First-principles data

[CHGNet 0.3.0 (machine-learned potential)] orthorhombic LiMoPO5 (Pnma): volume per atom = 11.7 Å³ per atom
[DFT (PBEsol)] trigonal GeSi3O8 (P321), biaxially strained by +1% in the (0001) plane: volume per atom = 16.6 Å³ per atom
[revPBE] LuPd3 (Pm-3m): volume per atom = 17.6 Å³ per atom; vs measured: volume 16.35 Å³/atom (diffraction)
[DFT-LDA] D022-TiGa3 (I4/mmm): volume per atom = 14.7 Å³ per atom; vs measured: volume 15.75 Å³/atom (diffraction)